Computed values

Experimentally, BN (P-6m2) has an optical gap of 5.83 eV (film, 1 layer, UV-vis absorption). Calculations on a two-dimensional (2D) nanosheet of BN (boron nitride) (space group P-6m2) (1 layer thick) with HSE06@PBE yield a computed electronic band gap of 5.66 eV.

Calculations on a neutral silicon-site vacancy in ZrSiC$_{2}$ (space group R3m) (supercell of 28 atoms) with DFT-PBEsol (remark: doubtful: the moment doesn't fit the electron count, so bands are partly filled on this k-mesh) yield a net μ$_{spin}$ per cell of 2.183 μB and a highest spin magnetic moment among all atomic sites of 0.195 μB.

In experiments on CsNiCl3 (P63/mmc), the volume is 25.93 Å³/atom (100 K, diffraction). Calculations on CsNiCl$_{3}$ (cesium nickel chloride) (space group P6$_{3}$/mmc) with DFT-PBE yield a mean atomic volume of 28.2 Å^3/atom.

Calculations on Cd2AlGa3S8 (space group C2) with mBJ (remark: doubtful) yield a directionally averaged hole effective mass (harmonic mean) of 0.879 m₀.

Calculations on a two-dimensional (2D) nanosheet of ZrMoS$_{4}$ (space group Pmmn) (2L) with DFT (LDA) yield a vacuum work function of 6.37 eV.

In the lab, NbC (Fm-3m) shows a mean surface energy of 2.35 J/m². With PET-OMat-S (machine-learned potential), we obtain for rock-salt niobium carbide(001) (4.4 Å thin film) a surface energy per unit area of 1.36 J/m^2.

Calculations on SrAg$_{2}$As$_{2}$(100) (space group P4/nmm) (8.8 Å thin film) with revPBE+D3(BJ) yield a vacuum work function of 4.03 eV.

With TPSS, we obtain for a (001) film of ZrTiO4 (about 8 Å thick ({001} on the underlying tetragonal axes), with S for the outermost O) an ionisation energy of 6.89 eV.

Calculations on a neutral nitrogen-site vacancy (next to 3 Si) in Zr$_{3}$Si$_{3}$N$_{8}$ (space group R3) (28-atom supercell, elemental reference states) with DFT (LDA) (remark: doubtful: it includes the strain energy of another functional's geometry) yield an energy of formation of 5.15 eV.

Calculations on indium at the mercury position in HgZn$_{2}$S$_{3}$ (space group P6$_{3}$mc) (on 1 of 6 sublattice sites) with PET-OMat-S (machine-learned potential) yield an energy of substitution of -0.66 eV.

Calculations on a neutral Hf vacancy in monoclinic HfO2 (space group P21/c) (24-atom cell, O-rich) with r2SCAN+D3(BJ)-ATM (remark: doubtful: it includes the strain energy of another functional's geometry) yield an energy of formation of 6.01 eV.

With DFT-PBEsol, we obtain for tin at the phosphorus position in InAlPSb (space group R3m) (on 1 of 7 sublattice sites) a density of states within about 0.4 eV of the Fermi energy of 0.128 states/eV per atom.

Calculations on a neutral cadmium-site vacancy (site 4 of 5) in Cd$_{5}$S$_{3}$SeTe (space group Cm) (supercell of 30 atoms) with DFT-PBEsol yield a mean outward relaxation of the nearest neighbours around the defect of -0.093 Å and a maximum displacement of a host atom from its unrelaxed position of 0.365 Å.

Calculations on a two-dimensional (2D) nanosheet of SnZrS$_{2}$Se$_{2}$ with DFT (r2SCAN) yield an ionisation energy of 6.55 eV.

Calculations on Bi$_{2}$SbAsS$_{4}$I$_{4}$ (space group Pm) with PBE+D3(BJ) yield a theoretical density of 5.994 g cm⁻³, a nearest-neighbor distance averaged over all atoms of 2.712 Å, a cell parameter a of 8.448 Å, a lattice constant b of 4.042 Å, a c-axis lattice parameter of 10.15 Å and a conventional-cell β of 90.13 degrees.

With DFT-PBE, we obtain for tantalum at the niobium position in NbSi$_{3}$C$_{4}$ (space group P3m1) (on 1 of 4 sublattice sites) a density of states within about 0.4 eV of the Fermi energy of 0.244 states/eV per atom.

With DFT-PBE, we obtain for the (001) surface of TiNbN2 (space group I41/amd) (8.7 Å film) a nearest-neighbor distance averaged over all atoms of 2.127 Å, a vertical distance between the film's topmost and bottommost nuclei of 6.857 Å and a closest atom–atom distance of 2.054 Å.

Calculations on LiMnAsO$_{4}$ (lithium manganese arsenate) (space group I-4) with DFT-PBE yield an electron band mass of 0.45 m₀.

Calculations on Na$_{4}$MgZnSi$_{2}$O$_{8}$ (space group P1) with MACE-MPA-0 (machine-learned potential) yield a polycrystalline transverse sound velocity of 3.499 km/s and a Debye temperature derived from elastic moduli of 492.1 K.

Calculations on MgZnO$_{2}$ (space group Cm) with DFT-PBEsol yield a cell parameter a of 11.71 Å, a lattice constant b of 3.269 Å and a c-axis lattice parameter of 7.656 Å.

With RPBE, we obtain for InGa$_{4}$Sb$_{5}$(11-20) (space group R3m) (4.4 Å thin film) (remark: doubtful: it includes the strain energy of another functional's geometry) a surface energy per unit area of 0.25 J/m^2.

Calculations on tin at the aluminum position in gahnite (zinc aluminate) (on 1 of 8 sublattice sites) with r2SCAN+rVV10 (remark: doubtful: it includes the strain energy of another functional's geometry) yield an energy of substitution of 7.09 eV.

Calculations on CdZn$_{2}$O$_{3}$ (space group P31m) with MACE-MPA-0 (machine-learned potential) yield a formation energy from the elements of -1.41 eV atom⁻¹.

Calculations on a (100) film of ScInN2 (about 10 Å thick ({110} on the underlying cubic axes), with Al for the outermost Sc) with DFT-PBEsol yield a nearest-neighbor distance averaged over all atoms of 2.112 Å, a height difference Δz between the highest and lowest atoms of 8.158 Å and a distance from a substituted site to the nearest host atom in the film of 1.911 Å.